Calculated properties

crystal & space group & case & measured & method & remark & computed band gap [eV] \\
\hline
VCo3 & No. 221 & (001) plane strained biaxially by +2.4% & - & MS2 & - & 0.00 \\
ordered PbSe0.5Te0.5 & - & two-dimensional crystal & - & HSE12 & - & 1.49 \\
Y3ZrRh4 & No. 123 & (001) plane strained biaxially by +2% & - & DFT-PBEsol & - & 0.00 \\
Ag6AsPO8 & No. 146 & - & - & SCAN & - & 0.59 \\
Ag2ZnSiS4 & No. 7 & uniaxial [010] strain of +3% & unstrained Ag2ZnSiS4 (Pc): optical gap 3.28 eV (at an unstated temperature, by diffuse reflectance spectroscopy) & GLLB-SC & - & 3.23 \\
CrIr3 & Pm-3m & +1.5% uniaxial strain along [111] & - & r²SCAN+SOC & - & 0.00 \\
Ga5Al3As8 & R3m & R3m order with 38% unlike pairs & - & DFT-HSE06 & doubtful: the cell may not be fully relaxed & 1.62 \\
Cs2PbZn2S4 & No. 12 & (001) plane strained biaxially by +1.6% & - & revPBE0 & - & 3.03 \\
CsIF & I4/mmm & - & - & PBE0 & - & 3.60 \\
C8H10N2O6 & No. 1 & at p = 3 GPa & - & rVV10 & - & 1.91 \\
CdSe & Cmcm & - & CdSe (P63mc): band gap 1.7 eV (300 K) & DFT (LDA) & - & 0.00 \\
Mg5HgSSe5 & No. 146 & - & - & DFT-HSE06 & - & 2.79 \\
Cd5HgSSe5 & R3 & - & - & DFT-HSE06 & - & 1.31 \\
Ag4AuSnSb2 & No. 115 & - & - & DFT-HSE06 & - & 0.00 \\
Sr2PI & No. 166 & - & - & RS-DDH & - & 2.79 \\
alpha-SnS & - & under biaxial strain of +1.6% in the (001) plane, other dimensions fixed & unstrained SnS (Pnma): band gap 1.1 eV & DFT-HSE06 & - & 1.68 \\